Computed values

When Na2AgAuSe2 (sodium silver gold selenide) [C2/m] is calculated with r²SCAN, the theoretical electronic band gap is 2.22 eV.
When TiO [P-62m] is calculated with r²SCAN, the theoretical electronic band gap is 0.00 eV.
We ran r²SCAN on the Li-Cu compound LiCu2 [Fd-3m] and found that its theoretical electronic band gap is 0.00 eV.
When Ga2TeSe [R3m] is calculated with HSE, the theoretical electronic band gap is 0.97 eV. In the lab, GaTe0.5Se0.5 (alloy, monoclinic, C2/m) shows a band gap of 1.8 eV (nanostructure, photoluminescence).